Measurements on unstrained Pt3V (phase not stated) find an ordered moment of 1 μB (for V, 1.7 K, atomically ordered). We ran PBEsol on cubic Pt₃V (space group Pm3̄m) (uniaxially strained by +3% along [001]) and found that its near-Fermi-level density of states (DOS, window half-width ≈ 0.2 eV) is 1.093 states/eV per atom, its average band velocity magnitude at EF is 2.451 10⁵ m/s, its DOS spin polarization near EF is 74.23 %, its maximum spin magnetic moment on a single atom is 1.431 μ_B, its strain energy per atom is 10.19 meV per atom and its uniaxial normal stress (compression negative) is 7.596 GPa.
When tetragonal BaSr₂Zn (space group I4/mmm) is calculated with PET-MAD-S 1.6 (machine-learned potential), the bulk modulus B is 14 GPa.
Experimentally, unstrained VB (Cmcm) has a volume of 9.16 Å³/atom (295 K, diffraction). We ran PBEsol on CrB-type vanadium monoboride (+2.4% biaxial strain parallel to (100)) and found that its V/N is 9.2 Å³ per atom.
Experiment gives Bi2Se2Te (R-3m) a formation enthalpy of -128 kJ/mol. We ran LDA on monoclinic Bi₂Se₂Te (space group C2/m) (remark: doubtful: it includes the strain energy of another functional's geometry) and found that its ΔHf is -0.31 eV atom⁻¹.
When tetragonal scandium monosilicate (Sc₂SiO₅) (space group I4₁/amd) is calculated with PBEsol, the stiffness matrix element C13 is 111.0 GPa, the stiffness matrix element C33 is 218.6 GPa, the stiffness matrix element C44 is 93.42 GPa, the νH is 0.275, the polycrystalline longitudinal sound velocity is 9.417 km s⁻¹ and the polycrystalline transverse sound velocity is 5.248 km s⁻¹.
We ran PBEsol on monoclinic CuSSe₂SnY (space group Cc) and found that its direction-averaged hole mass mh (harmonic mean) is 0.848 m₀, its highest zone-center phonon frequency of the computed cell is 268.7 cm^-1 and its YCuSnS₃–YCuSnSe₃ mixing energy (Ama2 endmembers as reference) is 3.585 meV per atom.
When Cu3PtGa4 (space group P4/mmm) is calculated with PBEsol, the V/N is 13.7 Å³ per atom.
We ran AM05 on AgAuSn (space group I4mm) and found that its V/N is 19.2 Å³ per atom.
We ran r2SCAN on orthorhombic ordered Hg₀.₇₅Zn₀.₂₅Se₀.₂₅Te₀.₇₅ (space group Pmm2) and found that its minimum optical phonon frequency ω_min at the Γ point (imaginary modes negative) is 17.03 cm^-1.
We ran rev-vdW-DF2 on cubic AgCa₂Cd (space group Fm3̄m) and found that its minimum optical phonon frequency ω_min at the Γ point (imaginary modes negative) is 61.54 cm^-1.
When Pb5C2Ge3 (space group Cm) is calculated with HSE06, the near-Fermi-level density of states (DOS, window half-width ≈ 0.2 eV) is 0.098 states/eV per atom.
We ran PBEsol on hexagonal Ga₂MnSn₆ (space group P6̄2m) (remark: not the ground state; doubtful) and found that its DOS spin polarization near EF is -13.25 %.